Simulation summary

We ran r2SCAN on the random-alloy phase of Si₀.₂₆₂Sn₀.₇₃₈O₂ (P4₂/mnm) and found that its formation energy is -2.04 eV/atom.
We ran r2SCAN on Zr₂GaC (R3̄m) and found that its formation energy is -0.82 eV/atom.
We ran r2SCAN+rVV10 on the random-alloy phase of GeS₀.₇₅Se₁.₂₅ (I4̄2d) and found that its formation energy is -0.33 eV/atom.
We ran r2SCAN+rVV10 on sudovikovite (platinum(IV) selenide) and found that its formation energy is -0.44 eV/atom.
We ran r2SCAN on elemental silicon-I and found that its formation energy is 0.00 eV/atom.
When C₁₁H₁₆Ag₄I₄N₄ (P2/c) is calculated with r2SCAN+rVV10, the formation energy is -0.13 eV/atom.
We ran r2SCAN+rVV10 on a random alloy of Zn0.5Cd0.5Te (P63mc) and found that its formation energy is -0.51 eV/atom.
We ran r2SCAN+rVV10 on BaSr₃Ni (Pmn2₁) and found that its formation energy is 0.04 eV/atom.
We ran r2SCAN+rVV10 on Lu(OH)2Br (P21/m) and found that its formation energy is -2.18 eV/atom.
We ran r2SCAN on the random-alloy phase of La₀.₂₅Y₀.₇₅B₆ (Pm3̄m) and found that its formation energy is -0.50 eV/atom.
When Hf2CuSb3 (P-4m2) is calculated with r2SCAN, the formation energy is -0.40 eV/atom.
We ran r2SCAN+U+rVV10 on LiVCl₄ (P1̄) and found that its formation energy is -1.68 eV/atom.
We ran r2SCAN+rVV10 on delta-GaSe (P63mc) and found that its formation energy is -0.68 eV/atom. Measurements on GaSe (P-6m2) find a formation enthalpy of -159 kJ/mol (298 K).
When the random-alloy phase of Sc₀.₅Ti₀.₅B₂ (P6/mmm) is calculated with r2SCAN, the formation energy is -0.99 eV/atom.
When a random alloy of PdSi0.5Sn0.5 (Pnma) is calculated with r2SCAN, the formation energy is -0.46 eV/atom.
We ran r2SCAN on a random alloy of Lu1.5Gd0.5O3 (Ia-3) and found that its formation energy is -3.82 eV/atom.
We ran r2SCAN on orthorhombic iron tetraboride and found that its formation energy is -0.09 eV/atom.
We ran r2SCAN+rVV10 on MgCdZn₂Se₄ (I4̄2m) and found that its formation energy is -0.94 eV/atom.
We ran r2SCAN on monoclinic yttrium orthoniobate and found that its formation energy is -3.46 eV/atom.
We ran r2SCAN+U on the random-alloy phase of Cr₀.₀₆₂Ni₀.₉₃₈O (Fm3̄m) and found that its formation energy is -1.25 eV/atom.
We ran r2SCAN on the random-alloy phase of Cu₂ZnGeS₃Se (I4̄2m) and found that its formation energy is -0.52 eV/atom.
When C₁₄H₉F₃N₃ (P1̄) is calculated with r2SCAN+rVV10, the formation energy is -0.17 eV/atom.
We ran r2SCAN+rVV10 on Cu₂PuBr₈ (C2/m) and found that its formation energy is -0.85 eV/atom.
We ran r2SCAN on Sr₃Fe₂O₈ (C2/m) and found that its formation energy is -2.19 eV/atom.